Relaxed structures from a DFT study of O on F's site in MgF2 (P42/mnm)

They can include metastable forms and reference structures, such as a clean host or a free molecule. Learned potentials proposed many of the starting structures, and made any amorphous part.

A periodic cell (F51Mg26O, charge +3), relaxed in r2SCAN with forces of up to 0.15 eV/Å left:
78
Lattice="9.2388 0 -3.0447 0 4.6194 -9.1341 4.6194 9.2388 0" pbc="T T T"
F 8.337 5.48 -10.737
Mg 7.095 6.948 -10.653
F 10.143 8.272 -10.705
F 10.211 12.929 -10.65
Mg 11.501 11.463 -10.595
F 8.221 10.089 -10.534
F 5.761 6.185 -9.32
Mg 9.27 4.59 -9.186
F 10.631 6.054 -9.198
Mg 4.641 4.466 -9.099
F 3.342 7.779 -9.121
F 7.84 7.81 -9.118
Mg 9.232 9.214 -9.059
F 10.595 10.623 -9.072
F 5.929 10.762 -9.124
F 7.885 12.373 -9.103
F 12.501 12.404 -9.137
Mg 4.597 9.402 -9.041
F 8.188 5.526 -7.779
F 0.961 3.771 -7.684
F 3.683 5.54 -7.677
F 5.628 3.779 -7.588
Mg 11.458 6.873 -7.591
Mg 6.867 6.998 -7.611
F 10.133 8.304 -7.567
F 5.53 8.417 -7.582
F 8.262 10.093 -7.57
Mg 6.939 11.539 -7.603
Mg 11.553 11.533 -7.586
Mg 2.483 7.085 -7.469
F 3.639 10.088 -7.51
F 12.972 10.159 -7.494
Mg 9.019 4.72 -6.258
F 3.294 3.25 -6.161
Mg 4.637 4.667 -6.114
F 10.527 5.922 -6.075
F 5.987 6.085 -6.088
F 7.856 7.788 -6.068
Mg 9.2 9.235 -6.067
F 10.58 10.659 -6.061
F 7.876 3.175 -6.041
Mg 4.674 9.3 -5.992
F 6.023 10.738 -6.017
F 3.285 7.876 -5.93
Mg 6.835 2.315 -4.562
Mg 2.456 2.46 -4.636
F 10.309 3.526 -4.6
F 8.329 5.421 -4.567
F 3.63 5.506 -4.617
Mg 11.42 6.798 -4.551
Mg 6.923 6.941 -4.559
F 10.168 8.32 -4.572
F 0.93 3.753 -4.544
F 5.547 3.795 -4.548
F 8.268 10.119 -4.478
F 12.817 10.05 -4.489
F 5.595 8.435 -4.436
F 7.876 3.162 -3.089
Mg 4.602 4.799 -3.105
Mg 9.241 9.073 -3.058
F 3.391 3.182 -3.049
F 10.553 5.915 -3.017
F 5.984 6.112 -3.017
F 12.389 7.633 -3.041
F 3.158 7.654 -2.991
F 7.919 7.682 -3.036
Mg 13.669 8.998 -3.042
Mg 4.405 9.061 -2.996
F 5.772 1.551 -2.87
Mg 9.071 4.695 -2.909
F 1.11 1.698 -2.829
F 3.602 0.63 -1.52
O 1.469 2.154 -1.527
Mg 4.24 2.363 -1.515
F 5.532 3.788 -1.513
F 3.632 5.444 -1.505
Mg 6.921 6.971 -1.488
F 5.557 8.465 -1.503

A periodic cell (F51Mg26O, charge +2, atomic moments summing to 0.9 μB), relaxed in r2SCAN with forces of up to 0.11 eV/Å left:
78
Lattice="9.2388 0 -3.0447 0 4.6194 -9.1341 4.6194 9.2388 0" pbc="T T T"
F 8.377 5.54 -10.734
Mg 6.95 6.888 -10.651
F 10.097 8.245 -10.672
F 10.181 12.889 -10.662
Mg 11.503 11.46 -10.604
F 8.291 10.164 -10.541
Mg 9.253 4.604 -9.184
F 5.948 6.043 -9.162
F 7.771 7.862 -9.165
Mg 4.695 4.514 -9.103
F 10.649 6.03 -9.133
Mg 9.217 9.207 -9.067
F 10.618 10.591 -9.084
F 6.007 10.709 -9.143
F 7.879 12.447 -9.1
F 12.448 12.454 -9.142
Mg 4.65 9.379 -9.024
F 3.267 7.907 -8.945
F 0.946 3.782 -7.695
F 3.661 5.545 -7.676
F 8.27 5.564 -7.738
F 5.567 3.711 -7.569
Mg 6.89 6.967 -7.618
F 10.113 8.287 -7.57
F 5.535 8.378 -7.574
F 8.294 10.127 -7.578
F 12.945 10.143 -7.556
Mg 11.558 11.524 -7.59
Mg 6.953 11.568 -7.602
Mg 11.512 6.923 -7.55
F 3.703 10.153 -7.52
Mg 2.41 7.044 -7.427
Mg 9.086 4.689 -6.239
F 7.866 3.191 -6.051
F 3.216 3.254 -6.097
Mg 4.61 4.638 -6.108
F 10.61 5.908 -6.07
F 6.026 6.022 -6.098
F 7.852 7.802 -6.08
Mg 9.211 9.243 -6.065
F 10.614 10.635 -6.072
F 6.01 10.683 -6.095
F 3.237 7.902 -5.952
Mg 4.659 9.267 -6.009
Mg 2.303 2.335 -4.6
Mg 6.866 2.303 -4.561
F 0.868 3.721 -4.576
F 5.549 3.769 -4.565
F 8.37 5.442 -4.57
F 3.724 5.605 -4.618
Mg 11.474 6.829 -4.552
Mg 6.94 6.921 -4.571
F 10.153 8.279 -4.586
F 10.2 3.543 -4.474
F 5.555 8.33 -4.504
F 8.319 10.141 -4.514
F 12.874 10.103 -4.511
F 3.257 3.341 -3.204
F 1.367 1.365 -3.118
Mg 4.642 4.773 -3.127
F 7.893 7.763 -3.052
Mg 9.276 9.131 -3.07
Mg 13.675 9.061 -3.065
F 5.943 1.411 -3.002
F 7.784 3.229 -3.03
F 10.598 5.892 -3.026
F 6.072 6.034 -2.992
F 12.393 7.677 -3.03
F 3.219 7.753 -2.967
Mg 4.56 9.202 -3.011
Mg 9.082 4.678 -2.906
F 3.731 0.738 -1.501
Mg 3.541 2.569 -1.533
F 5.294 3.558 -1.51
F 3.674 5.434 -1.502
Mg 6.957 7.005 -1.492
F 5.558 8.409 -1.471
O 1.442 2.213 -1.29

A periodic cell (F51Mg26O, charge +1, atomic moments summing to 1.7 μB), relaxed in r2SCAN with forces of up to 0.18 eV/Å left:
78
Lattice="9.2388 0 -3.0447 0 4.6194 -9.1341 4.6194 9.2388 0" pbc="T T T"
F 8.34 5.525 -10.689
Mg 6.911 6.936 -10.657
F 10.155 8.262 -10.693
F 10.132 12.938 -10.663
F 8.333 10.128 -10.639
Mg 11.489 11.487 -10.631
O 1.269 5.897 -9.153
F 10.673 6.046 -9.177
F 12.454 12.456 -9.162
Mg 4.65 4.611 -9.138
Mg 9.247 4.63 -9.13
F 6.016 6.023 -9.141
F 3.222 7.838 -9.134
F 7.843 7.823 -9.147
Mg 9.233 9.21 -9.121
Mg 4.639 9.268 -9.135
F 10.633 10.602 -9.108
F 6.012 10.675 -9.141
F 7.847 12.48 -9.141
F 0.919 3.745 -7.651
F 3.669 5.55 -7.656
F 5.534 3.719 -7.612
F 8.331 5.528 -7.623
Mg 6.934 6.935 -7.614
Mg 11.556 6.933 -7.574
F 5.525 8.336 -7.615
F 10.149 8.307 -7.608
F 3.691 10.121 -7.603
F 8.329 10.142 -7.617
F 12.984 10.184 -7.595
Mg 6.959 11.557 -7.626
Mg 11.556 11.551 -7.608
Mg 2.467 7.08 -7.492
F 3.226 3.248 -6.115
F 7.846 3.205 -6.079
Mg 4.628 4.631 -6.095
Mg 9.22 4.601 -6.098
F 6.006 6.041 -6.101
F 10.633 5.977 -6.101
F 7.844 7.841 -6.097
Mg 9.241 9.237 -6.091
Mg 4.666 9.281 -6.072
F 10.648 10.627 -6.086
F 6.029 10.676 -6.117
F 3.273 7.898 -5.985
Mg 2.32 2.321 -4.605
Mg 6.907 2.312 -4.57
F 0.913 3.71 -4.576
F 5.552 3.737 -4.577
F 8.325 5.513 -4.577
F 3.727 5.562 -4.585
Mg 6.94 6.942 -4.578
Mg 11.487 6.869 -4.578
F 10.136 8.31 -4.57
F 8.329 10.157 -4.568
F 8.346 0.909 -4.527
F 10.156 3.651 -4.534
F 5.57 8.37 -4.548
F 3.273 3.279 -3.148
Mg 4.658 4.672 -3.067
Mg 9.233 9.232 -3.054
F 1.437 1.439 -3.003
F 6.01 1.392 -3.039
F 7.837 3.198 -3.045
Mg 9.197 4.612 -3.046
F 10.601 5.964 -3.038
F 6.032 6.058 -3.036
F 12.36 7.72 -3.039
F 3.228 7.839 -2.996
F 7.845 7.843 -3.038
Mg 13.655 9.044 -3.04
Mg 4.636 9.258 -3.045
Mg 2.466 2.462 -1.64
F 3.673 0.929 -1.493
F 5.518 3.719 -1.531
F 3.69 5.506 -1.529
Mg 6.958 6.934 -1.522
F 5.545 8.372 -1.478

A periodic cell (F127Mg64O, charge +3), relaxed in r2SCAN:
192
Lattice="-9.2388 -9.2388 0 9.2388 -9.2388 0 0 -9.2388 12.1788" pbc="T T T"
F 5.957 -12.448 0.021
F 3.201 -10.703 0.001
Mg -4.634 -9.428 0.018
Mg -0.013 -9.271 0
F -1.443 -6.049 0.031
Mg -0.17 -0.182 0
Mg -0.121 -13.776 0.134
Mg 4.558 -13.717 0.081
F -0.841 -17.542 1.44
F 0.949 -14.825 1.44
F -8.287 -10.071 1.445
F -5.596 -8.36 1.437
Mg -2.319 -16.184 1.508
F -3.683 -14.763 1.491
F -5.556 -12.973 1.492
Mg -6.963 -11.592 1.523
Mg -2.327 -11.55 1.548
Mg 6.893 -11.564 1.549
Mg 2.265 -11.538 1.546
F 0.871 -10.16 1.518
F 5.513 -10.158 1.505
F -3.683 -10.117 1.531
F -1.025 -8.362 1.466
F 3.675 -8.353 1.501
Mg 2.291 -6.935 1.491
F -3.766 -5.508 1.519
F 0.893 -5.524 1.497
F -0.969 -3.738 1.506
F -0.944 -12.958 1.622
F 3.622 -12.981 1.587
Mg -2.362 -6.905 1.553
Mg 2.469 -16.05 1.661
Mg 0.02 -18.452 3.038
F -3.221 -17.094 3.014
F 1.428 -17.035 3.008
F -1.368 -15.299 3.011
Mg -4.629 -13.862 3.007
F 1.37 -12.482 3.046
F -7.897 -12.44 3.026
F -3.251 -12.435 3.042
F 3.201 -10.651 3.044
F -6.038 -10.638 3.004
F -1.41 -10.632 3.044
F 7.854 -10.619 3.001
Mg -0.038 -9.226 3.035
Mg 4.598 -9.243 3.025
F -3.29 -7.812 3.026
F 1.349 -7.831 3
F -1.425 -6.037 3.042
F 3.221 -6.035 2.999
Mg -0.028 -4.63 3.017
Mg -0.003 -13.889 3.102
Mg 4.632 -13.82 3.119
F 5.995 -12.436 3.051
Mg -4.646 -9.253 3.063
F 3.273 -15.232 3.159
F -0.922 -17.561 4.546
Mg -2.329 -16.176 4.54
F -3.686 -14.75 4.516
F 8.294 -12.959 4.527
F -5.551 -12.937 4.513
Mg -6.952 -11.543 4.542
F 3.67 -8.342 4.549
Mg 2.294 -6.936 4.493
F 0.907 -5.538 4.526
F 0.911 -19.358 4.552
F 3.678 -17.584 4.565
Mg 2.295 -16.186 4.632
F 0.911 -14.785 4.587
F 5.55 -14.751 4.599
F -0.936 -12.963 4.579
F 3.684 -12.941 4.607
Mg -2.303 -11.529 4.561
Mg 2.286 -11.545 4.571
Mg 6.927 -11.526 4.554
F -3.71 -10.133 4.567
F 0.913 -10.116 4.563
F 5.521 -10.133 4.55
F -0.921 -8.319 4.572
Mg -2.329 -6.936 4.577
F -5.962 -15.232 5.968
Mg -4.599 -13.816 5.998
Mg -0.006 -4.632 6.005
F 1.364 -21.698 6.062
F -1.416 -19.865 6.07
Mg -0.036 -18.467 6.082
Mg 4.603 -18.483 6.092
F -3.291 -17.054 6.088
F 1.355 -17.076 6.122
F -1.42 -15.276 6.072
F 3.222 -15.282 6.123
Mg -0.023 -13.869 6.097
Mg 4.607 -13.865 6.112
F -3.235 -12.43 6.065
F 1.345 -12.437 6.09
F 5.979 -12.433 6.071
F -6.036 -10.645 6.067
F -1.375 -10.62 6.109
F 3.191 -10.636 6.113
Mg 0.023 -9.211 6.084
Mg 4.582 -9.246 6.054
F -3.224 -7.851 6.1
F 1.422 -7.784 6.125
F -1.37 -6.055 6.103
F -0.965 -22.184 7.479
Mg -6.777 -16.03 7.478
F -5.605 -12.963 7.525
Mg -2.34 -20.781 7.566
Mg 2.268 -20.772 7.568
F -3.69 -19.353 7.581
F 0.872 -19.397 7.599
F -1.025 -17.605 7.65
F 3.68 -17.592 7.618
Mg 2.288 -16.179 7.633
Mg 6.917 -16.182 7.606
Mg -2.36 -16.145 7.564
F -8.286 -14.755 7.625
F 0.895 -14.764 7.62
F 5.554 -14.763 7.629
F -3.739 -14.726 7.588
F -0.959 -12.972 7.612
F 3.678 -12.974 7.624
Mg -2.332 -11.555 7.569
Mg 2.272 -11.589 7.599
F -3.717 -10.153 7.612
F -5.592 -17.59 7.678
F 0.943 -10.073 7.683
F -0.862 -8.317 7.677
Mg -0.131 -22.994 8.96
Mg -4.664 -13.704 9.027
F 1.371 -21.761 9.135
F -3.212 -21.713 9.118
F -1.379 -19.964 9.123
F 3.203 -19.938 9.116
Mg -4.637 -18.666 9.094
Mg -0.017 -18.516 9.118
Mg 4.59 -18.494 9.126
F 1.343 -17.093 9.138
F 6.033 -17.102 9.131
F -5.863 -15.308 9.111
F -1.441 -15.289 9.091
F 3.208 -15.283 9.146
Mg -0.027 -13.869 9.12
Mg 4.6 -13.879 9.13
F -3.269 -12.436 9.098
F 1.307 -12.424 9.145
F 3.211 -10.744 9.123
Mg -0.162 -9.404 9.144
F 7.91 -15.288 9.154
F -1.461 -10.741 9.159
F -3.501 -16.938 9.315
F -8.07 -16.793 9.324
F 1.109 -24.193 10.602
F -0.839 -22.295 10.643
F 3.653 -22.237 10.646
Mg -2.292 -20.847 10.646
Mg 2.277 -20.785 10.645
F -3.666 -19.418 10.647
F 0.882 -19.418 10.649
F -5.663 -17.859 10.646
F -0.974 -17.646 10.65
F 3.674 -17.605 10.648
O -7.731 -16.324 10.628
Mg 2.281 -16.19 10.648
Mg -4.988 -16.139 10.636
Mg -2.146 -16.145 10.649
F 0.851 -14.792 10.65
F 5.551 -14.761 10.647
F -1.008 -13.027 10.65
F 3.685 -12.981 10.649
Mg 2.282 -11.602 10.65
F 5.498 -19.414 10.65
F 8.322 -17.612 10.678
Mg 6.889 -16.184 10.651
F -3.735 -14.699 10.655
Mg -2.402 -11.62 10.652
F 0.946 -10.04 10.669
F -3.511 -16.939 11.972
F -1.333 -24.528 12.136
F 1.377 -21.775 12.154
F -3.206 -21.718 12.175
F -6.025 -19.985 12.178
F -1.377 -19.958 12.17
Mg 4.586 -18.493 12.171
F 1.347 -17.086 12.164
F 6.027 -17.103 12.168
F -5.921 -15.35 12.159
F 3.208 -15.284 12.152
Mg -0.026 -13.866 12.177
Mg 4.603 -13.882 12.166
F 1.309 -12.422 12.157
F -1.468 -10.752 12.151

A periodic cell (F127Mg64O, charge +2, atomic moments summing to 0.9 μB), relaxed in r2SCAN:
192
Lattice="-9.2388 -9.2388 0 9.2388 -9.2388 0 0 -9.2388 12.1788" pbc="T T T"
F -3.187 -12.492 0.002
F -1.386 -10.699 0.001
Mg -4.57 -9.364 0.018
F 6.024 -7.865 -0.001
F -1.46 -1.469 0
Mg -0.116 -13.789 0.128
Mg 4.624 -13.729 0.101
F 3.259 -15.21 0.167
F -0.832 -17.516 1.447
F -8.286 -10.049 1.442
Mg -2.326 -16.176 1.514
F -3.705 -14.772 1.503
F 0.9 -14.833 1.493
F -5.541 -12.948 1.501
Mg -6.944 -11.557 1.507
Mg 6.905 -11.563 1.544
Mg -2.33 -11.549 1.549
Mg 2.281 -11.541 1.545
F 0.881 -10.172 1.514
F 5.508 -10.172 1.509
F -5.605 -8.331 1.453
F -0.954 -8.347 1.494
F 3.689 -8.348 1.504
Mg -2.332 -6.93 1.523
Mg 2.293 -6.938 1.5
F -3.726 -5.5 1.546
F 0.887 -5.536 1.493
F -0.945 -3.723 1.503
F -0.936 -12.946 1.618
F 3.69 -12.928 1.595
F -3.713 -10.152 1.554
Mg 2.42 -16.055 1.717
Mg 0.013 -18.454 3.034
F -3.211 -17.1 3.022
F -1.395 -15.28 3.029
Mg -4.635 -13.862 3.018
F -3.242 -12.46 3.045
F 1.391 -12.496 3.046
F -7.877 -12.432 3.013
F -6.05 -10.621 3.017
F -1.414 -10.635 3.046
F 7.85 -10.611 3.006
Mg -0.02 -9.236 3.038
Mg 4.601 -9.243 3.032
F -3.275 -7.822 3.025
F 1.378 -7.845 3.012
F -1.42 -6.027 3.031
F 3.212 -6.025 3.007
Mg -0.016 -4.625 3.012
F 1.422 -17.044 3.059
Mg -0.014 -13.88 3.109
Mg 4.647 -13.819 3.121
F 6.019 -12.44 3.055
F 3.197 -10.641 3.05
Mg -4.647 -9.241 3.06
F 3.257 -15.212 3.184
F -0.913 -17.555 4.546
F -3.716 -14.77 4.533
F -5.55 -12.94 4.526
F 8.312 -12.94 4.524
Mg -6.949 -11.542 4.547
F 3.695 -8.325 4.548
Mg 2.299 -6.931 4.517
F 0.905 -5.53 4.522
F 0.9 -19.368 4.552
F 3.686 -17.566 4.569
Mg -2.33 -16.174 4.561
F 0.9 -14.789 4.595
F 5.544 -14.758 4.602
F -0.929 -12.959 4.59
F 3.706 -12.931 4.608
Mg -2.323 -11.545 4.561
Mg 2.292 -11.55 4.577
Mg 6.932 -11.521 4.561
F 0.894 -10.155 4.554
F -3.728 -10.146 4.565
F 5.52 -10.137 4.553
F -0.929 -8.333 4.554
Mg -2.323 -6.941 4.564
Mg 2.301 -16.173 4.662
F -6.025 -15.247 6.04
Mg -4.625 -13.845 6.027
Mg -0.013 -4.629 6.012
F 1.373 -21.697 6.065
F -1.413 -19.858 6.075
F 3.189 -19.863 6.069
Mg -0.025 -18.466 6.087
Mg 4.605 -18.485 6.093
F -3.253 -17.07 6.088
F 1.374 -17.084 6.132
F 6.001 -17.086 6.085
F -1.42 -15.269 6.092
F 3.218 -15.26 6.143
Mg -0.021 -13.868 6.113
Mg 4.618 -13.857 6.118
F -3.229 -12.451 6.082
F 1.378 -12.468 6.095
F 6.004 -12.445 6.071
F -1.402 -10.636 6.079
F 3.196 -10.633 6.102
Mg -0.007 -9.24 6.071
Mg 4.589 -9.233 6.067
F 1.388 -7.835 6.052
F -1.399 -6.035 6.084
F -0.95 -22.167 7.502
Mg -6.941 -16.153 7.525
F -5.543 -12.893 7.528
Mg -2.333 -20.781 7.579
Mg 2.276 -20.773 7.579
F -3.709 -19.396 7.573
F 0.879 -19.401 7.608
F -5.542 -17.569 7.644
F -0.958 -17.58 7.633
F 3.687 -17.588 7.621
Mg -2.344 -16.167 7.603
Mg 2.296 -16.176 7.648
Mg 6.916 -16.188 7.597
F -8.355 -14.758 7.583
F 0.884 -14.781 7.634
F 5.544 -14.769 7.63
F -3.717 -14.731 7.591
F -0.935 -12.957 7.625
F 3.704 -12.951 7.633
Mg 2.287 -11.57 7.609
Mg -2.302 -11.533 7.585
F -3.721 -10.161 7.618
F 0.904 -10.146 7.612
F -0.926 -8.344 7.608
Mg -0.113 -23.032 8.973
F -7.879 -17.092 9.022
F -5.994 -15.147 8.956
Mg -4.621 -13.708 9.012
F 1.386 -21.774 9.135
F -3.192 -21.732 9.126
F -1.384 -19.933 9.126
F 3.205 -19.929 9.136
Mg -4.594 -18.597 9.095
Mg -0.011 -18.497 9.127
Mg 4.597 -18.491 9.131
F 6.013 -17.091 9.13
F 7.877 -15.283 9.147
Mg -0.022 -13.868 9.139
Mg 4.607 -13.873 9.14
F -3.212 -12.444 9.131
F 1.358 -12.447 9.148
F -1.401 -10.656 9.144
F 3.214 -10.677 9.132
Mg -0.033 -9.267 9.117
F -3.316 -17.061 9.166
F 1.376 -17.097 9.151
F -1.471 -15.252 9.155
F 3.211 -15.271 9.154
F -0.833 -22.279 10.643
Mg -2.282 -20.841 10.649
F -3.667 -19.443 10.646
Mg 6.89 -16.186 10.649
Mg -5.685 -15.913 10.619
Mg -2.327 -11.554 10.636
F 0.987 -24.165 10.726
F 3.667 -22.273 10.659
Mg 2.279 -20.805 10.65
F 0.884 -19.429 10.655
F 5.511 -19.407 10.652
F -5.505 -17.736 10.669
F -0.941 -17.618 10.654
F 3.688 -17.596 10.656
F 8.303 -17.594 10.67
Mg -2.283 -16.22 10.655
Mg 2.293 -16.181 10.66
F -3.966 -14.924 10.655
F 0.878 -14.784 10.656
F 5.534 -14.772 10.658
F -0.946 -12.962 10.653
F 3.708 -12.954 10.657
Mg 2.299 -11.569 10.652
F 0.946 -10.067 10.692
O -7.786 -16.264 10.873
F -1.376 -24.506 12.157
F 1.392 -21.783 12.176
F -6.005 -19.919 12.172
F 3.207 -19.937 12.172
Mg -0.01 -18.498 12.177
Mg 4.594 -18.495 12.173
F -3.308 -17.064 12.153
F 1.376 -17.098 12.167
F 3.209 -15.27 12.167
F -1.472 -15.249 12.154
Mg -0.023 -13.868 12.167
Mg 4.605 -13.87 12.173
F -3.223 -12.46 12.157
F 1.349 -12.434 12.167
Mg -0.152 -9.37 12.152

A periodic cell (F51Mg26O, charge +3), relaxed in HSE06 with forces of up to 0.30 eV/Å left:
78
Lattice="9.2388 0 -3.0447 0 4.6194 -9.1341 4.6194 9.2388 0" pbc="T T T"
F 8.346 5.482 -10.742
Mg 7.098 6.939 -10.655
F 10.142 8.272 -10.711
F 10.206 12.923 -10.651
Mg 11.501 11.465 -10.595
F 8.223 10.092 -10.532
F 5.764 6.183 -9.32
Mg 9.275 4.587 -9.193
F 10.633 6.055 -9.202
Mg 4.64 4.465 -9.102
F 3.349 7.789 -9.114
F 7.84 7.809 -9.124
Mg 9.233 9.212 -9.058
F 10.598 10.62 -9.074
F 5.928 10.764 -9.126
F 7.882 12.373 -9.105
F 12.497 12.407 -9.135
Mg 4.595 9.407 -9.037
F 8.19 5.528 -7.785
F 0.963 3.771 -7.687
F 3.677 5.537 -7.68
F 5.624 3.779 -7.592
Mg 11.456 6.871 -7.596
Mg 6.87 7.008 -7.613
F 10.134 8.304 -7.567
F 5.536 8.427 -7.577
F 8.264 10.092 -7.571
Mg 6.939 11.538 -7.603
Mg 11.552 11.533 -7.586
Mg 2.479 7.082 -7.477
F 3.644 10.095 -7.505
F 12.969 10.158 -7.491
Mg 9.011 4.726 -6.262
F 3.297 3.249 -6.16
Mg 4.638 4.672 -6.119
F 10.525 5.919 -6.077
F 5.987 6.09 -6.096
F 7.858 7.785 -6.068
Mg 9.201 9.236 -6.067
F 10.58 10.662 -6.059
F 7.875 3.178 -6.045
Mg 4.676 9.304 -5.988
F 6.026 10.744 -6.012
F 3.282 7.876 -5.939
Mg 6.839 2.319 -4.564
Mg 2.464 2.462 -4.636
F 10.322 3.478 -4.597
F 5.551 3.801 -4.555
F 8.328 5.419 -4.567
F 3.631 5.506 -4.617
Mg 11.414 6.794 -4.551
Mg 6.918 6.942 -4.562
F 10.167 8.322 -4.571
F 0.931 3.754 -4.542
F 12.816 10.048 -4.489
F 8.265 10.116 -4.482
F 5.592 8.437 -4.435
F 7.876 3.163 -3.086
Mg 4.603 4.797 -3.108
Mg 9.24 9.075 -3.057
F 3.396 3.177 -3.044
F 10.553 5.911 -3.016
F 5.983 6.112 -3.017
F 12.389 7.634 -3.043
F 3.149 7.652 -2.992
F 7.915 7.682 -3.038
Mg 13.673 8.999 -3.044
Mg 4.397 9.055 -2.998
F 5.779 1.549 -2.875
Mg 9.064 4.7 -2.906
F 1.132 1.718 -2.774
F 3.603 0.631 -1.522
O 1.447 2.154 -1.509
Mg 4.238 2.362 -1.502
F 5.531 3.786 -1.512
F 3.631 5.441 -1.507
Mg 6.918 6.974 -1.489
F 5.55 8.463 -1.507

A periodic cell (F51Mg26O, charge +2, net moment 1 μB), relaxed in HSE06 with forces of up to 0.14 eV/Å left:
78
Lattice="9.2388 0 -3.0447 0 4.6194 -9.1341 4.6194 9.2388 0" pbc="T T T"
F 8.378 5.534 -10.738
Mg 6.956 6.88 -10.654
F 10.104 8.249 -10.675
F 10.177 12.883 -10.661
Mg 11.502 11.459 -10.604
F 8.289 10.162 -10.542
Mg 9.257 4.608 -9.189
F 5.958 6.036 -9.164
F 7.77 7.859 -9.167
Mg 4.694 4.515 -9.103
F 10.655 6.039 -9.131
Mg 9.215 9.207 -9.066
F 10.619 10.591 -9.087
F 6.005 10.707 -9.139
F 7.878 12.445 -9.102
F 12.451 12.451 -9.145
F 3.265 7.894 -8.955
Mg 4.649 9.376 -9.023
F 0.943 3.78 -7.698
F 3.661 5.545 -7.67
F 8.273 5.566 -7.738
F 5.563 3.711 -7.572
Mg 6.889 6.966 -7.619
F 10.113 8.288 -7.57
F 5.531 8.375 -7.576
F 8.296 10.126 -7.578
F 12.942 10.141 -7.561
Mg 11.558 11.524 -7.591
Mg 6.955 11.571 -7.599
Mg 11.517 6.926 -7.544
F 3.699 10.146 -7.526
Mg 2.417 7.046 -7.421
Mg 9.083 4.696 -6.244
F 7.863 3.198 -6.054
F 3.215 3.25 -6.09
Mg 4.61 4.633 -6.104
F 10.61 5.912 -6.066
F 6.025 6.022 -6.098
F 7.848 7.802 -6.081
Mg 9.213 9.244 -6.064
F 10.617 10.637 -6.072
F 6.009 10.686 -6.098
F 3.238 7.901 -5.951
Mg 4.66 9.271 -6.01
Mg 2.293 2.331 -4.592
Mg 6.869 2.302 -4.561
F 0.868 3.735 -4.58
F 5.547 3.766 -4.561
F 8.37 5.441 -4.571
F 3.724 5.601 -4.613
Mg 11.477 6.831 -4.552
Mg 6.936 6.925 -4.573
F 10.15 8.276 -4.585
F 10.201 3.503 -4.482
F 5.55 8.33 -4.511
F 8.32 10.138 -4.515
F 12.877 10.102 -4.509
F 3.259 3.337 -3.191
F 1.343 1.41 -3.115
Mg 4.642 4.771 -3.127
Mg 9.277 9.129 -3.072
Mg 13.67 9.053 -3.067
F 5.955 1.403 -3.006
F 7.789 3.229 -3.028
F 10.595 5.891 -3.03
F 6.068 6.035 -2.992
F 12.392 7.675 -3.03
F 3.224 7.76 -2.965
F 7.886 7.764 -3.05
Mg 4.576 9.219 -3.015
Mg 9.078 4.685 -2.904
F 3.749 0.748 -1.504
Mg 3.555 2.567 -1.533
F 5.293 3.553 -1.51
F 3.678 5.434 -1.5
Mg 6.953 7.003 -1.491
F 5.561 8.415 -1.47
O 1.417 2.218 -1.272

A periodic cell (F51Mg26O, charge +3), relaxed in DD-RSH-CAM with forces of up to 0.24 eV/Å left:
78
Lattice="9.2388 0 -3.0447 0 4.6194 -9.1341 4.6194 9.2388 0" pbc="T T T"
F 8.349 5.467 -10.742
Mg 7.103 6.925 -10.654
F 10.149 8.287 -10.703
Mg 11.494 11.456 -10.588
F 10.18 12.895 -10.648
F 8.244 10.109 -10.527
F 5.774 6.187 -9.339
Mg 9.27 4.586 -9.19
F 10.655 6.055 -9.206
Mg 4.638 4.461 -9.102
F 3.387 7.783 -9.103
F 7.83 7.811 -9.13
Mg 9.233 9.22 -9.054
F 10.613 10.614 -9.069
F 5.957 10.742 -9.122
F 7.845 12.4 -9.11
F 12.474 12.41 -9.13
Mg 4.607 9.407 -9.038
F 8.211 5.542 -7.78
F 0.913 3.743 -7.686
F 3.704 5.55 -7.67
F 5.596 3.764 -7.595
Mg 11.453 6.87 -7.599
Mg 6.879 7.023 -7.606
F 10.116 8.302 -7.57
F 5.536 8.433 -7.569
F 8.289 10.105 -7.567
Mg 6.941 11.542 -7.606
Mg 11.549 11.532 -7.585
Mg 2.499 7.096 -7.467
F 3.668 10.112 -7.514
F 12.967 10.148 -7.489
Mg 9.015 4.733 -6.269
F 3.283 3.268 -6.169
F 7.859 3.194 -6.056
Mg 4.646 4.679 -6.121
F 10.527 5.92 -6.084
F 6.015 6.085 -6.098
F 7.84 7.801 -6.061
Mg 9.211 9.236 -6.062
F 10.604 10.662 -6.051
Mg 4.674 9.313 -5.989
F 6.053 10.74 -6.01
F 3.272 7.883 -5.938
Mg 2.486 2.472 -4.654
Mg 6.843 2.336 -4.565
F 10.312 3.439 -4.612
F 5.542 3.804 -4.563
F 8.353 5.41 -4.564
F 3.654 5.516 -4.609
Mg 11.403 6.783 -4.551
Mg 6.914 6.95 -4.56
F 10.138 8.303 -4.564
F 0.926 3.758 -4.55
F 12.826 10.05 -4.494
F 8.294 10.129 -4.49
F 5.546 8.414 -4.44
F 3.415 3.168 -3.05
F 7.866 3.174 -3.071
Mg 4.612 4.793 -3.105
Mg 9.238 9.069 -3.057
F 10.552 5.908 -3.018
F 6.004 6.092 -3.024
F 12.347 7.631 -3.041
F 3.107 7.654 -2.993
F 7.874 7.713 -3.034
Mg 4.364 9.03 -3.001
Mg 13.636 8.97 -3.049
F 5.798 1.554 -2.86
Mg 9.066 4.71 -2.888
F 1.145 1.719 -2.76
F 3.67 0.644 -1.522
O 1.439 2.16 -1.539
Mg 4.253 2.378 -1.502
F 5.517 3.783 -1.513
F 3.652 5.457 -1.507
Mg 6.909 6.966 -1.49
F 5.488 8.412 -1.51
